First-principles data

Task: estimate the PBEsol result for ordered Zr2Al0.5Ga0.5 in I422.
Answer: mean density of states in a window of roughly ±0.2 eV centred on EF 1.052 states/eV per atom, polycrystalline shear modulus in the Voigt-Reuss-Hill approximation 48.61 GPa, VRH Young's modulus 127.1 GPa, C11 150.0 GPa, C12 88.45 GPa and C13 91.93 GPa

Q: What does TM give for LuHfTaO6 in P42nm?
A: The electron effective mass is 1.56 m_0.

Q: What does HSE06 give for Be3 Cd1 S3 Se1 in Pmm2 (+3% uniaxial deformation along [100], cell otherwise fixed)?
A: The frequency of the lowest Γ-point optical mode (negative values denote imaginary frequencies) is 71.63 cm^-1.

Task: estimate the PBEsol result for O6 Sn1 Te1 Zn1 in P312.
Answer: electron effective mass 0.22 m_0

As measured, unstrained Cu3AsS4 (Pmn21) has a band gap of 1.24 eV.
Q: What does rMS-RPBEl give for Cu3AsS4 in P-43m (+0.8% biaxial strain in the (001) plane)?
A: The theoretical E_gap is 0.00 eV.

Q: What does r2SCAN give for Mo1 P2 V1 in Pmc21?
A: The resistivity ρ at 300 K is 72.0 uOhm cm.

Task: estimate the PBEsol result for La1 Mg1 Y1 in I4mm (+1.12% shear, axes [110] and [001]).
Answer: theoretical E_gap 0.00 eV

Q: What does PBEsol give for SrCaMgGa in F-43m?
A: The frequency of the lowest Γ-point optical mode (negative values denote imaginary frequencies) is 83.89 cm^-1, the electron-phonon coupling constant λ is 0.640 and the mean free path of electrons at 300 K is 3.900 nm.

Task: estimate the PBEsol result for Cu2 S3 Te1 Y2 in Cm (remark: doubtful).
Answer: electron effective mass 0.43 m_0

Q: What does SevenNet-l3i5 (machine-learned potential) give for Pd2 Ta1 in Immm?
A: The frequency of the lowest Γ-point optical mode (negative values denote imaginary frequencies) is 97.19 cm^-1.

Task: estimate the r²SCAN+D3(BJ) result for Pb2CdI6 in P-31m (-2.25% biaxial strain in the (0001) plane, other dimensions held) (remark: without LO-TO splitting).
Answer: highest-frequency Γ mode without LO–TO splitting 127 cm^-1

Task: estimate the r2SCAN result for Nb2BC in Amm2 (on the lattice of V2BC) (remark: without LO-TO splitting).
Answer: highest-frequency Γ mode without LO–TO splitting 814 cm^-1